Calculated properties

rhombohedral RuFe3C4 in R3, rhombohedral, -1.5% biaxial strain in the (11-20) plane by DFT-LDA => lattice constant c 6.873 angstrom, ρ 7.852 g/cc, mean nearest-neighbour (NN) spacing 1.871 angstrom, shortest center-to-vertex distance in the Ru coordination polyhedron 1.948 angstrom, longest Ru–neighbour distance in the first coordination sphere 2.020 angstrom, relative change in the (11-20) interplanar spacing 0.519 %
tetragonal Ba2ZrNbO6 in P4/mmm, tetragonal, -1% uniaxial strain along [100] by GGA-PBE => lattice constant c 8.381 angstrom, ρ 6.362 g/cc, mean nearest-neighbour (NN) spacing 2.237 angstrom, shortest center-to-vertex distance in the O coordination polyhedron 2.046 angstrom, longest O–neighbour distance in the first coordination sphere 2.144 angstrom, average lateral strain 0.232 %
2H-MoTe2, +0.5% uniaxial strain along [11-20] by r2SCAN+rVV10 => lattice constant c 14.19 angstrom, ρ 7.518 g/cc, mean nearest-neighbour (NN) spacing 2.723 angstrom, shortest center-to-vertex distance in the Te coordination polyhedron 2.723 angstrom, longest Te–neighbour distance in the first coordination sphere 2.727 angstrom, average lateral strain -0.114 % [experimental value: unstrained MoTe2 (2H, P63/mmc): a = 3.521, c = 13.966 Å (XRD); unstrained MoTe2 (hexagonal, P63/mmc): density = 7.78 g/cm³ (powder, theoretical density from lattice constants)]
WMoAl10 in P312, +1% biaxial strain in the (10-10) plane by GGA-PBE => lattice constant c 8.974 angstrom, ρ 4.844 g/cc, mean nearest-neighbour (NN) spacing 2.773 angstrom, shortest center-to-vertex distance in the Mo coordination polyhedron 2.769 angstrom, longest Mo–neighbour distance in the first coordination sphere 2.855 angstrom, relative change in the (10-10) interplanar spacing -0.507 %
Sc2InAl2N5 in R-3m, -1.2% biaxial strain in the (11-20) plane by GGA-PBE => lattice constant c 37.64 angstrom, ρ 5.243 g/cc, mean nearest-neighbour (NN) spacing 2.137 angstrom, shortest center-to-vertex distance in the Sc coordination polyhedron 2.206 angstrom, longest Sc–neighbour distance in the first coordination sphere 2.219 angstrom, relative change in the (11-20) interplanar spacing 0.648 %
rhombohedral Rb4Au7Sn2 in R-3m, rhombohedral, +2.25% biaxial strain in the (11-20) plane by GGA-PBE => lattice constant c 30.20 angstrom, ρ 7.731 g/cc, mean nearest-neighbour (NN) spacing 2.993 angstrom, shortest center-to-vertex distance in the Au coordination polyhedron 2.662 angstrom, longest Au–neighbour distance in the first coordination sphere 2.835 angstrom, relative change in the (11-20) interplanar spacing -2.543 % [experimental value: unstrained Rb4Au7Sn2 (R-3m): a = 6.801, c = 29.09 Å (single crystal, single-crystal X-ray diffraction)]
Zr2CN in P4/mmm, -1.5% biaxial strain in the (100) plane by GGA-PBEsol => lattice constant c 4.543 angstrom, ρ 7.213 g/cc, mean nearest-neighbour (NN) spacing 2.272 angstrom, shortest center-to-vertex distance in the C coordination polyhedron 2.272 angstrom, longest C–neighbour distance in the first coordination sphere 2.299 angstrom, relative change in the (100) interplanar spacing 0.896 %
rhombohedral Fe2O3 in R-3c, rhombohedral, +0.5% biaxial strain in the (10-10) plane by GGA-PBEsol => lattice constant c 13.28 angstrom, ρ 6.260 g/cc, mean nearest-neighbour (NN) spacing 1.869 angstrom, shortest center-to-vertex distance in the O coordination polyhedron 1.867 angstrom, longest O–neighbour distance in the first coordination sphere 1.950 angstrom, relative change in the (10-10) interplanar spacing -0.919 % [experimental value: unstrained Fe2O3 (haematite (α), R-3c): density = 5.3 g/cm³]
BiNb2Ge2Sb in P4mm, +0.8% biaxial strain in the (100) plane by GGA-PBEsol => lattice constant c 8.349 angstrom, ρ 9.406 g/cc, mean nearest-neighbour (NN) spacing 2.760 angstrom, shortest center-to-vertex distance in the Ge coordination polyhedron 2.645 angstrom, longest Ge–neighbour distance in the first coordination sphere 2.754 angstrom, relative change in the (100) interplanar spacing -0.586 %
trigonal MgCdZnO3 in P-3m1, trigonal, +1% biaxial strain in the (11-20) plane by GGA-PBEsol => lattice constant c 15.55 angstrom, ρ 6.418 g/cc, mean nearest-neighbour (NN) spacing 2.166 angstrom, shortest center-to-vertex distance in the Zn coordination polyhedron 2.137 angstrom, longest Zn–neighbour distance in the first coordination sphere 2.210 angstrom, relative change in the (11-20) interplanar spacing -0.860 %
BaSrTi2O6 in P4/mmm, +0.75% biaxial strain in the (100) plane by GGA-PBEsol => lattice constant c 7.928 angstrom, ρ 5.617 g/cc, mean nearest-neighbour (NN) spacing 2.126 angstrom, shortest center-to-vertex distance in the O coordination polyhedron 1.941 angstrom, longest O–neighbour distance in the first coordination sphere 2.022 angstrom, relative change in the (100) interplanar spacing -0.486 %
La2CoIn5Ga5 in I-4m2, +1% biaxial strain in the (100) plane by GGA-PBE => lattice constant c 30.32 angstrom, ρ 6.671 g/cc, mean nearest-neighbour (NN) spacing 2.784 angstrom, shortest center-to-vertex distance in the In coordination polyhedron 2.812 angstrom, longest In–neighbour distance in the first coordination sphere 3.217 angstrom, relative change in the (100) interplanar spacing -0.719 %
tetragonal Al3PAs2 in I-4m2, tetragonal, +0.75% uniaxial strain along [100] by DFT-LDA => lattice constant c 16.64 angstrom, ρ 3.331 g/cc, mean nearest-neighbour (NN) spacing 2.407 angstrom, shortest center-to-vertex distance in the Al coordination polyhedron 2.378 angstrom, longest Al–neighbour distance in the first coordination sphere 2.439 angstrom, average lateral strain -0.201 %
TiMoCN in P3m1, -3.6% biaxial strain in the (10-10) plane by GGA-PBEsol => lattice constant c 10.58 angstrom, ρ 7.398 g/cc, mean nearest-neighbour (NN) spacing 2.100 angstrom, shortest center-to-vertex distance in the N coordination polyhedron 2.112 angstrom, longest N–neighbour distance in the first coordination sphere 2.182 angstrom, relative change in the (10-10) interplanar spacing 2.319 %
hexagonal MoN in P63/mmc, hexagonal, -1.6% biaxial strain in the (10-10) plane by GGA-PBE => lattice constant c 11.22 angstrom, ρ 9.241 g/cc, mean nearest-neighbour (NN) spacing 2.144 angstrom, shortest center-to-vertex distance in the Mo coordination polyhedron 2.129 angstrom, longest Mo–neighbour distance in the first coordination sphere 2.197 angstrom, relative change in the (10-10) interplanar spacing 1.133 % [experimental value: unstrained MoN (hexagonal): density = 9.2 g/cm³ (298 K)]
rhombohedral In2PBi in R3m, rhombohedral, -1.6% uniaxial strain along [11-20] by GGA-PBEsol => lattice constant c 22.16 angstrom, ρ 6.266 g/cc, mean nearest-neighbour (NN) spacing 2.637 angstrom, shortest center-to-vertex distance in the Bi coordination polyhedron 2.823 angstrom, longest Bi–neighbour distance in the first coordination sphere 2.913 angstrom, average lateral strain 0.563 %
trigonal HfZr2S6 in P-3m1, trigonal, -3.6% biaxial strain in the (10-10) plane by DFT-LDA => lattice constant c 8.266 angstrom, ρ 5.989 g/cc, mean nearest-neighbour (NN) spacing 2.483 angstrom, shortest center-to-vertex distance in the Hf coordination polyhedron 2.467 angstrom, longest Hf–neighbour distance in the first coordination sphere 2.784 angstrom, relative change in the (10-10) interplanar spacing 2.775 %
rhombohedral Al2CS in R3m, rhombohedral, +1% uniaxial strain along [11-20] by DFT-LDA => lattice constant c 17.84 angstrom, ρ 2.700 g/cc, mean nearest-neighbour (NN) spacing 2.019 angstrom, shortest center-to-vertex distance in the C coordination polyhedron 1.890 angstrom, longest C–neighbour distance in the first coordination sphere 2.010 angstrom, average lateral strain -0.235 %
rhombohedral Al2SeS in R3m, rhombohedral by PBE+D3(BJ) (remark: doubtful) => lattice constant c 23.99 angstrom
tetragonal ZrTiN2 in P4/mmm, tetragonal, +0.75% biaxial strain in the (100) plane by GGA-PBEsol => lattice constant c 4.427 angstrom, ρ 6.424 g/cc, mean nearest-neighbour (NN) spacing 2.209 angstrom, shortest center-to-vertex distance in the Zr coordination polyhedron 2.209 angstrom, longest Zr–neighbour distance in the first coordination sphere 2.213 angstrom, relative change in the (100) interplanar spacing -0.479 %
tetragonal InGaAl2N4 in P-42m, tetragonal, +1.5% biaxial strain in the (100) plane by DFT-LDA => lattice constant c 4.580 angstrom, ρ 5.218 g/cc, mean nearest-neighbour (NN) spacing 1.939 angstrom, shortest center-to-vertex distance in the Ga coordination polyhedron 1.962 angstrom, longest Ga–neighbour distance in the first coordination sphere 1.962 angstrom, relative change in the (100) interplanar spacing -1.759 %
famatinite Cu3SbS4, +1.5% biaxial strain in the (100) plane by r²SCAN => lattice constant c 10.90 angstrom, ρ 4.674 g/cc, mean nearest-neighbour (NN) spacing 2.315 angstrom, shortest center-to-vertex distance in the S coordination polyhedron 2.294 angstrom, longest S–neighbour distance in the first coordination sphere 2.446 angstrom, relative change in the (100) interplanar spacing -1.913 % [experimental value: unstrained Cu3SbS4 (famatinite, I-42m): density = 4.66 g/cm³ (calculated from X-ray cell); unstrained Cu3SbS4 (tetragonal famatinite, I-42m): a = 5.384, c = 10.762 Å (ceramic, 300 K, powder XRD)]
rhombohedral SnGeSb4Te8 in R-3m, rhombohedral, -0.8% uniaxial strain along [11-20] by rVV10 => lattice constant c 83.71 angstrom, ρ 6.067 g/cc, mean nearest-neighbour (NN) spacing 3.082 angstrom, shortest center-to-vertex distance in the Te coordination polyhedron 3.049 angstrom, longest Te–neighbour distance in the first coordination sphere 3.251 angstrom
trigonal Ti3Ta3C4Si2 in P3m1, trigonal, +4.5% biaxial strain in the (10-10) plane by GGA-PBEsol => lattice constant c 18.48 angstrom, ρ 8.508 g/cc, mean nearest-neighbour (NN) spacing 2.231 angstrom, shortest center-to-vertex distance in the Ta coordination polyhedron 2.141 angstrom, longest Ta–neighbour distance in the first coordination sphere 2.269 angstrom, relative change in the (10-10) interplanar spacing -3.567 %
tetragonal Fe2Co3Pt3 in P4mm, tetragonal, +0.5% uniaxial strain along [100] by GGA-PBEsol => lattice constant c 7.169 angstrom, ρ 14.45 g/cc, mean nearest-neighbour (NN) spacing 2.511 angstrom, shortest center-to-vertex distance in the Fe coordination polyhedron 2.446 angstrom, longest Fe–neighbour distance in the first coordination sphere 2.790 angstrom, average lateral strain -0.189 %
rhombohedral GaAl in R-3m, rhombohedral, -2% biaxial strain in the (0001) plane by GGA-PBEsol (remark: doubtful: the k-mesh, or the interpolation on it, may be too coarse) => lattice constant c 14.29 angstrom, ρ 4.696 g/cc, mean nearest-neighbour (NN) spacing 2.879 angstrom, shortest center-to-vertex distance in the Al coordination polyhedron 2.879 angstrom, longest Al–neighbour distance in the first coordination sphere 2.905 angstrom, relative change in the (0001) interplanar spacing 5.066 %
tetragonal TaNbCo6 in P4/mmm, tetragonal, +1% uniaxial strain along [100] by GGA-PBEsol => lattice constant c 7.147 angstrom, ρ 11.26 g/cc, mean nearest-neighbour (NN) spacing 2.526 angstrom, shortest center-to-vertex distance in the Ta coordination polyhedron 2.529 angstrom, longest Ta–neighbour distance in the first coordination sphere 2.545 angstrom, average lateral strain -0.312 %
molysite (FeCl3), +2% uniaxial strain along [11-20] by rVV10 (remark: not the ground state) => lattice constant c 17.15 angstrom, ρ 2.876 g/cc, mean nearest-neighbour (NN) spacing 2.402 angstrom, shortest center-to-vertex distance in the Cl coordination polyhedron 2.395 angstrom, longest Cl–neighbour distance in the first coordination sphere 2.440 angstrom, average lateral strain -0.526 % [experimental value: unstrained FeCl3 (BiI3 type, rhombohedral, R-3): a = 6.06, c = 17.38 Å (hexagonal axes); unstrained FeCl3 (R-3): density = 2.898 g/cm³ (298 K)]
tetragonal AlBN2 in P-4m2, tetragonal, +2% biaxial strain in the (100) plane by GGA-PBE => lattice constant c 4.224 angstrom, ρ 3.226 g/cc, mean nearest-neighbour (NN) spacing 1.715 angstrom, shortest center-to-vertex distance in the N coordination polyhedron 1.655 angstrom, longest N–neighbour distance in the first coordination sphere 1.881 angstrom, relative change in the (100) interplanar spacing -0.667 %
hexagonal WMoSb2 in P-6m2, hexagonal, +0.8% biaxial strain in the (10-10) plane by GGA-PBE => lattice constant c 7.313 angstrom, ρ 10.77 g/cc, mean nearest-neighbour (NN) spacing 2.749 angstrom, shortest center-to-vertex distance in the Sb coordination polyhedron 2.748 angstrom, longest Sb–neighbour distance in the first coordination sphere 2.759 angstrom, relative change in the (10-10) interplanar spacing -0.892 %
rhombohedral BiSb3Te6 in R3m, rhombohedral, +1.5% biaxial strain in the (010) plane by PBE+D3(BJ) => lattice constant c 60.74 angstrom, ρ 6.819 g/cc, mean nearest-neighbour (NN) spacing 3.051 angstrom, shortest center-to-vertex distance in the Bi coordination polyhedron 3.061 angstrom, longest Bi–neighbour distance in the first coordination sphere 3.259 angstrom
tetragonal FeRu in P4/mmm, tetragonal, +0.5% uniaxial strain along [100] by GGA-PBEsol (remark: doubtful) => lattice constant c 3.538 angstrom, ρ 11.10 g/cc, mean nearest-neighbour (NN) spacing 2.539 angstrom, shortest center-to-vertex distance in the Fe coordination polyhedron 2.539 angstrom, longest Fe–neighbour distance in the first coordination sphere 2.583 angstrom, average lateral strain -0.126 %